According to PBE, As1 B1 Ga2 N4 [Pm, No. 6] has a calculated density of 5.494 g/cm³, a mean nearest-neighbour (NN) spacing of 1.772 angstrom, a lattice parameter along the a axis of 5.209 angstrom, a unit-cell edge length b of 3.012 angstrom, a lattice parameter c of 5.436 angstrom and a lattice parameter β (conventional cell) of 94.69 deg.
At the PBE level, Gd1 In1 Pb1 [P63/mmc, No. 194] shows a calculated density of 9.229 g/cm³, a mean nearest-neighbour (NN) spacing of 3.221 angstrom, a lattice parameter along the a axis of 5.316 angstrom, a lattice parameter c of 7.048 angstrom and an average In-site bond length (3 nearest neighbors) of 3.069 angstrom.
At the PBE level, Mn2AlP [P21] shows a calculated density of 5.855 g/cm³, a mean nearest-neighbour (NN) spacing of 2.274 angstrom, a lattice parameter along the a axis of 4.533 angstrom, a unit-cell edge length b of 4.564 angstrom, a lattice parameter c of 4.611 angstrom and a lattice parameter β (conventional cell) of 93.62 deg.
Experiment gives SiC (P63mc) a density of 3.2 g/cm³ (4-layer polytype, ceramic, sintered, mixed 4H/6H, powder with 1.69 wt% O) and a = 3.08 Å (4H, may contain about 1 at% Al, X-ray diffraction). At the PBE level, 4H-carborundum (P63mc symmetry prior to optimization) shows a calculated density of 3.172 g/cm³, a mean nearest-neighbour (NN) spacing of 1.894 angstrom, a lattice parameter along the a axis of 3.094 angstrom, a lattice parameter c of 10.13 angstrom and a minimum Si–neighbor distance d_min of 1.893 angstrom.
In experiments on As2Se3 (amorphous), the density is 4.62 g/cm³ (bulk glass). According to PBE+D3(BJ), As2Se3 (diarsenic triselenide) [R-3m, No. 166] has a calculated density of 5.739 g/cm³, a mean nearest-neighbour (NN) spacing of 2.658 angstrom, a lattice parameter along the a axis of 3.772 angstrom, a lattice parameter c of 27.25 angstrom and an average As-site bond length (6 nearest neighbors) of 2.706 angstrom.
At the PBE level, Al2 Cu1 Pt1 Ru2 [P4/mmm, No. 123] shows a calculated density of 10.39 g/cm³, a mean nearest-neighbour (NN) spacing of 2.583 angstrom, a lattice parameter along the a axis of 3.040 angstrom, a lattice parameter c of 8.905 angstrom and an average Pt-site bond length (8 nearest neighbors) of 2.689 angstrom.
According to PBE, GaAl2BN4 [P1] (remark: doubtful: the cells may differ in a second way, such as a distortion that only some of them made, so their differences needn't come from the stated change) has a calculated density of 3.901 g/cm³, a mean nearest-neighbour (NN) spacing of 1.676 angstrom, a lattice parameter along the a axis of 5.173 angstrom, a unit-cell edge length b of 5.534 angstrom and a lattice parameter c of 6.737 angstrom.
According to rev-vdW-DF2, LiPO2 [P4mm] has a calculated density of 2.620 g/cm³, a mean nearest-neighbour (NN) spacing of 1.841 angstrom, a lattice parameter along the a axis of 3.385 angstrom, a lattice parameter c of 3.868 angstrom and an average P-site bond length (4 nearest neighbors) of 1.820 angstrom.
According to PBE, RbSbRu2O6 [P4/mmm] has a calculated density of 6.772 g/cm³, a mean nearest-neighbour (NN) spacing of 2.118 angstrom, a lattice parameter along the a axis of 4.043 angstrom, a lattice parameter c of 7.583 angstrom and an average Sb-site bond length (12 nearest neighbors) of 2.660 angstrom.
According to PBE+D3(BJ), Re1 Se4 Sn1 [P-6m2, No. 187] has a calculated density of 7.714 g/cm³, a mean nearest-neighbour (NN) spacing of 2.635 angstrom, a lattice parameter along the a axis of 3.568 angstrom, a lattice parameter c of 12.12 angstrom and an average Sn-site bond length (6 nearest neighbors) of 2.716 angstrom.
According to PBE, Al2 Ir1 Pt1 [P4/mmm, No. 123] has a calculated density of 12.84 g/cm³, a mean nearest-neighbour (NN) spacing of 2.638 angstrom, a lattice parameter along the a axis of 2.900 angstrom, a lattice parameter c of 6.789 angstrom and an average Pt-site bond length (8 nearest neighbors) of 2.711 angstrom.
At the PBEsol level, PbHgS2 [P-4m2] shows a calculated density of 6.556 g/cm³, a mean nearest-neighbour (NN) spacing of 2.631 angstrom, a lattice parameter along the a axis of 4.365 angstrom, a lattice parameter c of 6.274 angstrom and an average Pb-site bond length (4 nearest neighbors) of 2.818 angstrom.
At the PBEsol level, Ta3 Ti1 [R-3m, No. 166] shows a calculated density of 14.13 g/cm³, a mean nearest-neighbour (NN) spacing of 2.820 angstrom, a lattice parameter along the a axis of 9.233 angstrom, a lattice parameter c of 2.820 angstrom and an average Ta-site bond length (8 nearest neighbors) of 2.825 angstrom.
Experiment gives CaPd2 (Fd-3m) a = 7.652 Å (powder X-ray diffraction). At the r2SCAN level, C15 CaPd2 [Fd-3m, No. 227] shows a calculated density of 7.416 g/cm³, a mean nearest-neighbour (NN) spacing of 2.872 angstrom, a lattice parameter along the a axis of 7.680 angstrom and an average Pd-site bond length (6 nearest neighbors) of 2.715 angstrom.
At the PBEsol level, Al2 N5 Sc2 Y1 [R3m, No. 160] (ordering with R3m symmetry, 30% of pairs unlike) shows a calculated density of 4.723 g/cm³, a mean nearest-neighbour (NN) spacing of 2.175 angstrom, a lattice parameter along the a axis of 3.119 angstrom and a lattice parameter c of 75.85 angstrom.
At the PBE level, PbCaRu2O6 [I-42m] shows a calculated density of 7.443 g/cm³, a mean nearest-neighbour (NN) spacing of 2.102 angstrom, a lattice parameter along the a axis of 5.506 angstrom, a lattice parameter c of 8.028 angstrom and an average Pb-site bond length (8 nearest neighbors) of 2.652 angstrom.
At the rev-vdW-DF2 level, As3 Ga2 In2 Sb1 [P3m1, No. 156] shows a calculated density of 5.345 g/cm³, a mean nearest-neighbour (NN) spacing of 2.593 angstrom, a lattice parameter along the a axis of 4.257 angstrom, a lattice parameter c of 14.16 angstrom and an average As-site bond length (4 nearest neighbors) of 2.594 angstrom.
At the PBEsol level, N6 Ni1 Sc5 [P-3m1, No. 164] shows a calculated density of 4.833 g/cm³, a mean nearest-neighbour (NN) spacing of 2.180 angstrom, a lattice parameter along the a axis of 3.137 angstrom, a lattice parameter c of 14.81 angstrom and an average Ni-site bond length (6 nearest neighbors) of 2.068 angstrom.
Measurements on MgCr2O4 (Fd-3m) find a density of 4.4 g/cm³ (spinel) and a = 8.333 Å (picrochromite, spinel, 299 K, X-ray diffraction). According to PBEsol, MgCr2O4 (magnesium chromite) [Fd-3m, No. 227] (remark: not the ground state) has a calculated density of 4.422 g/cm³, a mean nearest-neighbour (NN) spacing of 1.980 angstrom, a lattice parameter along the a axis of 8.328 angstrom and an average Cr-site bond length (6 nearest neighbors) of 1.987 angstrom.
According to PBEsol, TaSi3Ge4 [P-4m2] has a calculated density of 5.166 g/cm³, a mean nearest-neighbour (NN) spacing of 2.424 angstrom, a lattice parameter along the a axis of 3.914 angstrom, a lattice parameter c of 11.66 angstrom and an average Ta-site bond length (4 nearest neighbors) of 2.542 angstrom.
According to PBE, Bi2CdS4 [I-42d] (at 8 GPa) has a calculated density of 7.650 g/cm³, a mean nearest-neighbour (NN) spacing of 2.667 angstrom, a min. Cd–1NN distance of 2.636 angstrom, a maximum distance from Cd to its first-shell neighbors of 2.636 angstrom and a relative change in volume ΔV/V0 of -24.44 %.
Measurements on Ta2O5 (α, tetragonal) find a density of 8.37 g/cm³. According to PBEsol, Ta2O5 (ditantalum pentoxide) [Cmmm, No. 65] has a calculated density of 7.584 g/cm³, a lattice parameter along the a axis of 3.845 angstrom, a unit-cell edge length b of 13.02 angstrom and a lattice parameter c of 3.865 angstrom.
According to PBEsol, Ag3 Ni3 Sb2 [P4mm, No. 99] has a calculated density of 9.918 g/cm³, a mean nearest-neighbour (NN) spacing of 2.660 angstrom, a lattice parameter along the a axis of 3.955 angstrom, a lattice parameter c of 7.954 angstrom and a mean first-shell distance ⟨R⟩ for the Ni site of 2.674 angstrom.
At the PBE level, Ge5 S4 Se1 [Immm, No. 71] shows a calculated density of 4.598 g/cm³, a mean nearest-neighbour (NN) spacing of 2.716 angstrom, a lattice parameter along the a axis of 3.874 angstrom, a unit-cell edge length b of 5.487 angstrom, a lattice parameter c of 19.38 angstrom and an average Ge-site bond length (6 nearest neighbors) of 2.742 angstrom.
According to PBEsol, Ag1 Se2 Tl1 [P3m1, No. 156] has a calculated density of 6.850 g/cm³, a mean nearest-neighbour (NN) spacing of 2.604 angstrom, a lattice parameter along the a axis of 4.342 angstrom, a lattice parameter c of 6.980 angstrom and an average Tl-site bond length (4 nearest neighbors) of 2.733 angstrom.
Experimentally, Sb (trigonal, R-3m) has a density of 6.62 g/cm³ (293 K). At the PBE+D3(BJ) level, Sb (elemental antimony) [R-3m, No. 166] (P21/m symmetry prior to optimization) shows a calculated density of 7.050 g/cm³, a mean nearest-neighbour (NN) spacing of 3.061 angstrom, a lattice parameter along the a axis of 4.321 angstrom, a lattice parameter c of 5.320 angstrom and a minimum Sb–neighbor distance d_min of 3.061 angstrom.
According to PBEsol, As1 Tl1 [Pm-3m, No. 221] has a calculated density of 10.02 g/cm³, a mean nearest-neighbour (NN) spacing of 3.110 angstrom, a lattice parameter along the a axis of 3.591 angstrom and an average As-site bond length (8 nearest neighbors) of 3.110 angstrom.
At the LDA level, Cd3 Cs2 N2 S1 [P6/mmm, No. 191] shows a calculated density of 4.173 g/cm³, a mean nearest-neighbour (NN) spacing of 2.541 angstrom, a lattice parameter along the a axis of 6.801 angstrom, a lattice parameter c of 6.587 angstrom and an average Cd-site bond length (2 nearest neighbors) of 1.963 angstrom.
According to rev-vdW-DF2, Pb4 S1 Se4 Zn1 [I4mm, No. 107] has a calculated density of 7.590 g/cm³, a mean nearest-neighbour (NN) spacing of 2.771 angstrom, a lattice parameter along the a axis of 4.284 angstrom, a lattice parameter c of 29.62 angstrom and an average Zn-site bond length (2 nearest neighbors) of 2.545 angstrom.
At the PBEsol level, Al4 As3 Bi1 [P3m1, No. 156] shows a calculated density of 4.507 g/cm³, a mean nearest-neighbour (NN) spacing of 2.496 angstrom, a lattice parameter along the a axis of 4.118 angstrom, a lattice parameter c of 13.59 angstrom and an average Bi-site bond length (4 nearest neighbors) of 2.660 angstrom.
When TaC (fcc, Fm-3m) is measured, the density is 14.48 g/cm³. At the PBEsol level, TaC [F-43m] shows a calculated density of 11.66 g/cm³, a mean nearest-neighbour (NN) spacing of 2.074 angstrom, a lattice parameter along the a axis of 4.790 angstrom and a minimum Ta–neighbor distance d_min of 2.074 angstrom.
Measurements on AlTaO4 (alumotantite, Pbcn) find a density of 7.47 g/cm³. According to PBE, AlTaO4 (aluminum orthotantalate) [Cmc21, No. 36] has a calculated density of 6.146 g/cm³, a mean nearest-neighbour (NN) spacing of 1.849 angstrom, a lattice parameter along the a axis of 3.629 angstrom, a unit-cell edge length b of 16.12 angstrom and a lattice parameter c of 5.025 angstrom.